α-silver gallate / SevenNet-l3i5 (machine-learned potential) / average volume per atom: 13 Å3/atom [lab value: AgGaO2 (Pna21): volume 13.59 Å³/atom (293 K, diffraction)]
NaZnP (P-6m2) / r2SCAN meta-GGA / D_calc: 3.224 g/cm3 / mean nearest-neighbour distance: 2.603 Å / a: 3.984 Å / lattice parameter c: 4.472 Å / average distance from the Zn site to its 3 nearest neighbors: 2.300 Å
PtSi (C2/m) / r2SCAN meta-GGA / D(E) averaged from about 0.2 eV below to about 0.2 eV above EF: 0.277 states/eV per atom / average band velocity magnitude at EF: 11.16 10⁵ m/s / direction-averaged Drude plasma frequency: 7.758 eV / directionally averaged resistivity–mean free path product: 9.667 10⁻¹⁶ Ω m² [lab value: PtSi (Pnma): plasma energy 3.69 eV (film, IR ellipsometry)]
MgY₂Ag (P4/mmm) / HSE06 hybrid DFT / average volume per atom: 26 Å3/atom
Ti6SnPb (Amm2) / r²SCAN+SOC / D(E) averaged from about 0.4 eV below to about 0.4 eV above EF: 1.072 states/eV per atom / enthalpy of mixing ΔH_mix from the Cmcm end members Ti₃Sn and Ti₃Pb: 1.156 meV per atom
ZnLa2 (C2/c), on the lattice of MgLa2 / HSE06 hybrid DFT / calculated electronic band gap: 0.0 eV
ZrNb₂WS₈ (P3m1) / r²SCAN+D3(BJ) (remark: doubtful: two programs disagree under rVV10) / D(E) averaged from about 0.4 eV below to about 0.4 eV above EF: 0.420 states/eV per atom
RbCd2BO3BrCl (R3) / GAM (remark: doubtful: it includes the strain energy of another functional's geometry) / enthalpy of mixing ΔH_mix from the R32 end members RbCd₂BO₃Br₂ and RbCd₂BO₃Cl₂: -0.556 meV per atom
Zr₂PdNiCu₂In₂ (P-4m2) / OFR2 / formation energy per atom: -0.4 eV/atom
V₅Pb (Cmmm) / DFT (PBEsol) / average volume per atom: 15 Å3/atom
In₄AlP₅ (Imm2) / BEEF-vdW / hole effective mass mh* harmonically averaged over directions: 0.182 m_e
Al₅NP₄ (I-4) / GFN1-xTB (tight binding) / c44: 49.63 GPa / νH: 0.280 / empirical-model Hv: 5.685 GPa / isotropic aggregate VP: 7.268 km s⁻¹ / polycrystalline transverse sound velocity: 4.019 km s⁻¹ / ΘD (elastic): 495.8 K
SrAuO₂ (C2/m) / PBEsol+D3 / average volume per atom: 15 Å3/atom
RbNaS (P4/nmm), uniaxial [001] strain of -1% / DFT-LDA / energy difference ΔE with respect to the unstrained lattice: 0.225 meV per atom / uniaxial stress (tension positive): -0.289 GPa
Al₂B₄N₃P₃ (C222), uniaxially strained by +3% along [100], zero transverse strain / DFT (PBEsol) / calculated direct band gap: 0.690 eV
Y₅SbP₄ (Immm), +6.75% shear, axes [010] and [001] / r2SCAN meta-GGA (remark: without LO-TO splitting) / highest Γ-point phonon frequency: 306 cm-1
Sr₂BiCl (R-3m) / BEEF-vdW / average volume per atom: 38 Å3/atom
La₂Al₃Si (Pmm2) / HISS (remark: doubtful) / D(E) averaged from about 0.2 eV below to about 0.2 eV above EF: 0.315 states/eV per atom
In₅P₄Sb (I-4m2), -3% (001) biaxial strain / PET-OMAD-S (machine-learned potential) / average volume per atom: 26 Å3/atom
PbZn₃TeSSe₂ (Cm) / DFT (PBEsol) / relative permittivity εr (electronic contribution, averaged over directions): 9.433 / polarization-averaged long-wavelength refractive index: 3.071
Ba2CdB2O6 (C2/m) / DFT (PBEsol) / average volume per atom: 13 Å3/atom
ZrW₂S₂Se₄ (C2) / DFT (PBEsol) / D(E) averaged from about 0.2 eV below to about 0.2 eV above EF: 0.671 states/eV per atom
Na₂Rh (Fm-3m), at p = 3 GPa / r2SCAN meta-GGA / D(E) averaged from about 0.2 eV below to about 0.2 eV above EF: 1.294 states/eV per atom / average band velocity magnitude at EF: 1.797 10⁵ m/s / maximum site-projected spin moment: 0.000 μB
Mg₂ZnN₂ (I4/mmm), at p = 8 GPa / r2SCAN meta-GGA / average lattice thermal conductivity at 300 K: 28.27 W/m-K / basal-plane (⊥ c) lattice thermal conductivity at T = 300 K: 27.38 W/m-K / c-axis phonon thermal conductivity κph at T = 300 K: 30.04 W/m-K / Tr(κL)/3 at 300 K with zero isotopic mass variance: 30.69 W/m-K